{"compound": "W5Te8", "space_group": "C2/m", "system": "[001] axis strained by +1.5%, remaining dimensions unchanged", "method": "PBEsol", "mean density of states in a window of roughly ±0.4 eV centred on EF [states/eV per atom]": 0.580, "energy relative to the unstrained structure [meV per atom]": 2.461, "σ (uniaxial, tension positive) [GPa]": 2.190}
{"compound": "TiFeNiZn", "space_group": "F-43m", "method": "PBEsol", "mean density of states in a window of roughly ±0.2 eV centred on EF [states/eV per atom]": 0.305, "average electron speed at the Fermi level [10⁵ m/s]": 2.810, "modulus of rigidity (Hill average) [GPa]": 85.65, "polycrystalline Young's modulus (Hill) [GPa]": 223.9, "c11 [GPa]": 271.4, "c12 [GPa]": 154.4}
{"compound": "Sn2Cr3Te8", "space_group": "C2/m", "method": "WC", "remark": "doubtful: it includes the strain energy of another functional's geometry", "formation energy [eV atom⁻¹]": -0.14}
{"compound": "ZnCdHg3S2Te3", "space_group": "Pm", "system": "+1% biaxial strain in the (001) plane, other dimensions held", "method": "HSE06", "theoretical VBM–CBM gap [eV]": 0.00}
{"compound": "SrNa2SiTe4", "space_group": "I222", "method": "SOGGA", "volume [Å^3/atom]": 32.4}
{"compound": "elemental selenium", "space_group": "C2/c", "system": "pressure: 2 GPa", "method": "TASK", "direction-averaged hole mass mh (harmonic mean) [m_e]": 0.306, "lab value": "Se (trigonal, P3121) at ambient pressure: hole mass 1.4 m_e (density-of-states)"}
{"compound": "AgAuNiIn", "space_group": "P3m1", "method": "HSE06", "remark": "without LO-TO splitting", "highest optical phonon frequency at Γ [cm^-1]": 231}
{"compound": "Sc7Ge2Te2", "space_group": "Imm2", "system": "uniaxial strain ε = -0.75% along [001]", "method": "r2SCAN", "longest Te–X distance (X = first-shell neighbor) [angstrom]": 3.044, "mean lateral strain ε_lat [%]": 0.218}
{"compound": "nickel(II) pyrovanadate", "space_group": "C2/c", "method": "r2SCAN", "remark": "not the ground state", "volume [Å^3/atom]": 13.0, "lab value": "Ni2V2O7 (P21/c): volume 11.33 Å³/atom (diffraction)"}
{"compound": "TaNbCo6", "space_group": "Pmm2", "method": "r2SCAN", "bulk elastic modulus [GPa]": 207}
{"compound": "Mg2STe", "space_group": "I-42d", "method": "PBEsol", "bulk elastic modulus [GPa]": 46}
{"compound": "CuMn3Ag2", "space_group": "Pm", "method": "HSE06", "volume [Å^3/atom]": 16.4}
{"compound": "Sn3Ga", "space_group": "Pm-3m", "method": "r2SCAN", "volume [Å^3/atom]": 25.3}
{"compound": "Zr2PtNiGe2", "space_group": "R3m", "method": "r2SCAN", "mass density [g cm⁻³]": 8.841, "average nearest-neighbor distance [angstrom]": 2.560, "cell parameter a [angstrom]": 4.258, "unit-cell parameter c [angstrom]": 20.87, "average distance from the Zr site to its first coordination shell [angstrom]": 2.763}
{"compound": "MnFeCo20Ni2", "space_group": "Amm2", "method": "SevenNet-0 (machine-learned potential)", "formation energy [eV atom⁻¹]": 0.01}
{"compound": "Hf4TiAl3", "space_group": "Fmmm", "system": "(001)-plane biaxial strain: +4.5%", "method": "r2SCAN", "longest Ti–X distance (X = first-shell neighbor) [angstrom]": 3.217, "out-of-plane strain ε⊥ for the (001) orientation [%]": -4.056}
{"compound": "Lu2GeTe", "space_group": "I-42d", "system": "keeping the In2GeTe lattice", "method": "HSE06", "theoretical VBM–CBM gap [eV]": 0.79}
{"compound": "K2CaTiSe4", "space_group": "P-1", "system": "P2/m order", "method": "HSE06", "theoretical VBM–CBM gap [eV]": 0.95}
{"compound": "Mn3FeSn2F12", "space_group": "C2", "method": "HSE06", "theoretical VBM–CBM gap [eV]": 3.41}
{"compound": "HfZrIr2Co2In2", "space_group": "P-4m2", "system": "-1.6% biaxial strain in the (001) plane", "method": "HSE03", "mean density of states in a window of roughly ±0.2 eV centred on EF [states/eV per atom]": 0.273, "spin polarization near the Fermi level [%]": 80.33, "largest single-site spin moment (m_max) [μ_B]": 1.617}
{"compound": "InSbSe2", "space_group": "R-3m", "method": "PET-OMat-S (machine-learned potential)", "volume [Å^3/atom]": 28.1}
{"compound": "CaTa7O9", "space_group": "P4/mmm", "method": "PBEsol", "c33 [GPa]": 405.7, "c44 [GPa]": 71.69, "Poisson's ratio (Hill)": 0.280, "longitudinal acoustic velocity (polycrystalline average) [km/s]": 5.884, "transverse wave speed cT in a polycrystalline solid [km/s]": 3.254, "Debye temperature from elastic constants [K]": 466.7}
{"compound": "dimagnesium iron hexahydride", "space_group": "Fm-3m", "method": "r2SCAN", "formation energy [eV atom⁻¹]": -0.32, "lab value": "formation enthalpy -232.2 kJ/mol"}
{"compound": "In3S4", "space_group": "R-3m", "method": "r²SCAN+rVV10", "mean density of states in a window of roughly ±0.2 eV centred on EF [states/eV per atom]": 0.144}